First-principles data

Calculations on Co3NiTa2 (R-3m) with mBEEF yield a cell volume per atom of 12.1 A^3/atom. With DFT-HSE06, we obtain for SnSi3Ge2N8 (Pm) a cell volume per atom of 11.9 A^3/atom. Calculations on IO6Sr2Tl (R3) with r2SCAN+D3(BJ) yield a cell volume per atom of 16.8 A^3/atom. With DFT-HSE06, we obtain for Al3BaMg (I-4m2) a cell volume per atom of 25.1 A^3/atom. Calculations on AsLa2Te (P4/mmm) with SevenNet-0 (machine-learned potential) yield a cell volume per atom of 31.7 A^3/atom. With DFT-r2SCAN, we obtain for MgNZr3 (Pmmm) a cell volume per atom of 19.1 A^3/atom. Calculations on AuS2Sb (P-1) with OFR2 yield a cell volume per atom of 25.7 A^3/atom. Calculations on rock-salt tantalum monocarbide (Fm-3m) (+3% strain applied along the [111] axis) with LAK yield a cell volume per atom of 11.5 A^3/atom. As measured, unstrained TaC (Fm-3m) has a volume of 11.04 Å³/atom (diffraction). With SCAN, we obtain for ScAlN2 (P-4m2) (at 3 GPa) a cell volume per atom of 12.1 A^3/atom. With DFT (LDA), we obtain for Te4Zr (P4/mcc) a cell volume per atom of 29.3 A^3/atom. Calculations on Cd2Hg2Se5Zn (Cm) with DFT-r2SCAN yield a cell volume per atom of 27.8 A^3/atom. With PET-MAD-S 1.6 (machine-learned potential), we obtain for HgSnSr (P63mc) (+1% strain applied along the [0001] axis) a cell volume per atom of 29.4 A^3/atom. With DFT-PBEsol, we obtain for LaPbPd (P63mc) a cell volume per atom of 24.5 A^3/atom. With DFT-r2SCAN, we obtain for HfTaTi4 (C2/m) a cell volume per atom of 18.1 A^3/atom. With DFT-r2SCAN, we obtain for Ti3TaIn2 (P4/mmm) (at 7.5 GPa) a cell volume per atom of 17.5 A^3/atom. With DFT-r2SCAN, we obtain for LaAgMo2O8 (silver lanthanum double molybdate) (I-4) (under an applied pressure of 20 GPa) a cell volume per atom of 11.8 A^3/atom. With DFT-r2SCAN, we obtain for In2Li2S3Se (C2) a cell volume per atom of 23.7 A^3/atom. With PET-OMat-S (machine-learned potential), we obtain for AuTi3Zn2 (P4mm) a cell volume per atom of 16.3 A^3/atom. Calculations on Hg2I2Sb (P-1) with DFT (LDA) yield a cell volume per atom of 33.1 A^3/atom. Calculations on InKS2 (R3m) with DFT (LDA) yield a cell volume per atom of 22.6 A^3/atom. Measurements on InKS2 (C2/c) find a volume of 27.91 Å³/atom (diffraction). With MACE-MPA-0 (machine-learned potential), we obtain for Na2O6SnTe (R3) (-1% strain applied along the [0001] axis) a cell volume per atom of 13.5 A^3/atom. Experiment gives unstrained Na2O6SnTe (P21/c) a volume of 11.35 Å³/atom (diffraction). Calculations on Al2Se5 (I4/m) (under biaxial strain of +1% in the (001) plane) with r2SCAN+D3(BJ)-ATM yield a cell volume per atom of 24.8 A^3/atom. Calculations on β-sodium tetrathioantimonate with DFT (LDA) yield a cell volume per atom of 21.4 A^3/atom. When Na3SbS4 (P-421c) is measured, the volume is 23.39 Å³/atom (diffraction). With DFT-PBEsol, we obtain for Ac2SeSBr2 (P-4m2) (+0.5% biaxial strain in the (001) plane) a cell volume per atom of 32.1 A^3/atom. With r2SCAN+SOC, we obtain for Ti2Ru3P2 (R3m) a cell volume per atom of 14.1 A^3/atom. With OFR2, we obtain for Ir2Si3 (P-3m1) a cell volume per atom of 14.5 A^3/atom. Calculations on NbRu5 (P-62m) with PET-OMAD-S (machine-learned potential) yield a cell volume per atom of 14.0 A^3/atom. Calculations on HfNb3S6Te2 (P3m1) with r2SCAN+D3(BJ) yield a cell volume per atom of 21.9 A^3/atom. Calculations on CuIn3N2S2 (P-4m2) with DFT-r2SCAN yield a cell volume per atom of 18.2 A^3/atom. With PET-OMat-S (machine-learned potential), we obtain for Ag2NiO4Pt (P2/m) (-1.5% strain applied along the [010] axis) a cell volume per atom of 13.3 A^3/atom. Calculations on AuBa2Sb (P4/mmm) with DFT-r2SCAN yield a cell volume per atom of 35.4 A^3/atom. With DFT-PBEsol, we obtain for F6InLa (Fm-3m) a cell volume per atom of 21.2 A^3/atom.